ZnIn2GeN4 in I-42m; HSE06 hybrid DFT; calculated band gap: 1.56 eV
GeLi₂O₄Zn in Pc; r2SCAN+rVV10; shear modulus: 45 GPa; Young's modulus: 116 GPa
Zr10Si3Sb3 in P-62m; revTPSS; volume: 20.5 Å³ per atom
Al31Si16BiTe16 in P2; HSEsol; magnetic moment: 0.00 μB per atom
Sc4SiSe3 in I4/mmm; r2SCAN+rVV10; elongation of the equilibrium shape: 1.06; flatness of the equilibrium shape: 1; mean surface energy of the equilibrium shape: 0.81 J/m²; formation energy of a 5 nm particle: -1.496 eV per atom; sphericity of the equilibrium shape: 0.82; share of the equilibrium shape on {001}: 30.7 %
La₂SeSn in I4₁/amd; r2SCAN+rVV10; magnetic moment: 0.00 μB per atom
SrAl2O4 in P6322, (0001) surface; band alignment in G0W0 (on r2SCAN's bands) (remark: about 0.4 eV more on a face of like energy; the crystal distorts in a learned potential); ionisation energy by G0W0 at the most stable face: 8.01 eV; electron affinity by G0W0: 1.57 eV
Nb₅Pt in Cmmm; r2SCAN meta-GGA; volume: 17.4 Å³ per atom
Hf₂MgMnO₆ in R3; r2SCAN+U; shear modulus: 71 GPa; Young's modulus: 185 GPa
Bi₂CdHf₂ in I4/mmm; r2SCAN meta-GGA (remark: the magnetic order is undecided); magnetic moment: 0.13 μB per atom
(110) Cu₂S₂SeSi surface in Cmc2₁; r2SCAN meta-GGA; surface energy: 0.41 J/m²
B₂NbZr in Amm2; r2SCAN meta-GGA; density: 6.86 g/cm³; cohesive energy: 6.91 eV/atom; states at Fermi level: 0.347 per eV per atom
BiNi₂O₆Sc in R3; r2SCAN meta-GGA; volume: 11.3 Å³ per atom
(101̄0) NiAs-type ScTe surface; r2SCAN meta-GGA (remark: on (10−10), next to Sc); barrier to splitting adsorbed H2O in r2SCAN: 0.81 eV; energy of H2O's fragments side by side in r2SCAN: -2.00 eV; transition-state energy for splitting H2O in r2SCAN: -0.112 eV
(0001) In₃Se₄ surface in R3̄m; r2SCAN+rVV10; work function: 4.14 eV
(0001) Ca₂O₈Pt₃ surface in R3̄m; r2SCAN+rVV10; surface energy: 1.10 J/m²
Au₃Ca₂Ga₅ in Ibam; r2SCAN meta-GGA; density: 8.47 g/cm³; energy above competing phases: -3 meV/atom; cohesive energy: 3.45 eV/atom; states at Fermi level: 0.38 per eV per atom
Al₈Cd₈Sb₈SeTe₇ in P1; HSEsol; calculated band gap: 1.79 eV
(0001) CrRu₃ surface in P6₃/mmc; r2SCAN meta-GGA; work function: 4.64 eV
(131) IrMn₂ surface in Cmcm; r2SCAN meta-GGA; work function: 4.73 eV
(001) B₂Pd₁₃ surface in P1̄; r2SCAN meta-GGA; surface energy: 1.68 J/m²
TaSe7F48 in R-3; HSE06+D3 (remark: the magnetic order is undecided); magnetic moment: 0.02 μB per atom
(001) Ba₂CuF₆ surface in Cmce; r2SCAN+U+rVV10; surface energy: 0.68 J/m²
Cl₆F₂NaZr₂ in Immm; HSE06 hybrid DFT; calculated band gap: 1.62 eV
Al₁₅Mg₈O₃₂Pd in R3̄m; r2SCAN meta-GGA (remark: the magnetic order is undecided); magnetic moment: 0.02 μB per atom
KCuF4 in I4/mcm; r2SCAN+U; elongation of the equilibrium shape: 1.334; flatness of the equilibrium shape: 1; share of the equilibrium shape on its main form of face: 41 %; mean surface energy of the equilibrium shape: 0.26 J/m²; formation energy of a 5 nm particle: -2.071 eV per atom; sphericity of the equilibrium shape: 0.92
N₃UZr₂ in Pnma; r2SCAN meta-GGA; density: 9.94 g/cm³; energy above competing phases: 44 meV/atom; cohesive energy: 7.00 eV/atom; states at Fermi level: 0.43 per eV per atom
BaNdCo2O5 in Pmmm; r2SCAN meta-GGA; density: 6.77 g/cm³; energy above competing phases: 14 meV/atom; states at Fermi level: 0.16 per eV per atom
Ga₂GeNa₂S₆ in Fdd2; DD-r2SCANH with spin-orbit coupling; calculated band gap: 4.75 eV; vs measured: band gap 3.1 eV
NaSbI4 in C2/m, (201) surface; r2SCAN+rVV10; surface energy: 0.20 J/m²
mullite-type Al₄Bi₂O₉; r2SCAN meta-GGA; bulk modulus: 122 GPa; vs measured: bulk modulus 122 GPa (synchrotron powder XRD in diamond anvil cell)
Au₂GaTe₃ in Cc; r2SCAN meta-GGA; calculated band gap: 0.00 eV